compound & space group & case & functional & remark & result & measured \\
\hline
trigonal Au2Mg2AsSb & P3m1 & - & DFT-PBEsol & doubtful & lattice constant c 7.444 Å & - \\
tetragonal SrCu2O2 (strontium copper oxide) & I41/amd & -1.5% isotropic strain within the (100) plane & DFT-r2SCAN & - & lattice constant c 9.695 Å; density 5.667 g/cm³; mean distance to the nearest neighbour 1.946 Å; shortest distance from O to its first shell of neighbours 1.827 Å; longest distance from O to its first shell of neighbours 1.837 Å; strain normal to the (100) plane 1.676 % & unstrained SrCu2O2 (I41/amd): a = 5.48, c = 9.82 Å, density 5.54 g/cm³ (single crystal, X-ray density, X-ray diffraction) \\
rhombohedral Sr3Ta2O8 (strontium tantalum oxide) & R-3m & uniaxial strain ∥ [1-100]: -2% & DFT-r2SCAN & - & lattice constant c 20.22 Å; density 6.135 g/cm³; mean distance to the nearest neighbour 1.993 Å; shortest distance from O to its first shell of neighbours 1.841 Å; longest distance from O to its first shell of neighbours 1.859 Å; mean transverse strain 0.554 % & - \\
wurtzite MnTe & - & -2% isotropic strain within the (10-10) plane & DFT-PBEsol & not the ground state & lattice constant c 7.071 Å; density 5.031 g/cm³; mean distance to the nearest neighbour 2.694 Å; shortest distance from Te to its first shell of neighbours 2.694 Å; longest distance from Te to its first shell of neighbours 2.701 Å; strain normal to the (10-10) plane 2.457 % & unstrained MnTe (hexagonal, P63/mmc): density 6 g/cm³ (298 K); unstrained MnTe (wurtzite, P63mc): a = 4.48, c = 7.32 Å (298 K) \\
Y2AuPd3 & P4mm & +1% uniaxial strain along [100] & DFT-r2SCAN & - & lattice constant c 8.947 Å; density 9.807 g/cm³; mean distance to the nearest neighbour 2.939 Å; shortest distance from Au to its first shell of neighbours 2.961 Å; longest distance from Au to its first shell of neighbours 3.011 Å; mean transverse strain -0.377 % & - \\
trigonal Al2SSe2 & P-3m1 & - & r²SCAN+D3(BJ) & doubtful & lattice constant c 9.173 Å & - \\
tetragonal intermetallic ZrMn2Pd9 & P4/mmm & uniaxial strain ∥ [100]: +2.4% & DFT-PBEsol & - & lattice constant c 11.52 Å; density 10.80 g/cm³; mean distance to the nearest neighbour 2.714 Å; shortest distance from Pd to its first shell of neighbours 2.677 Å; longest distance from Pd to its first shell of neighbours 2.813 Å; mean transverse strain -0.883 % & - \\
trigonal intermetallic Ti5Mo4 & P-3m1 & +1.2% isotropic strain within the (10-10) plane & DFT-r2SCAN & - & lattice constant c 8.041 Å; density 7.086 g/cm³; mean distance to the nearest neighbour 2.548 Å; shortest distance from Ti to its first shell of neighbours 2.538 Å; longest distance from Ti to its first shell of neighbours 3.271 Å; strain normal to the (10-10) plane -1.465 % & - \\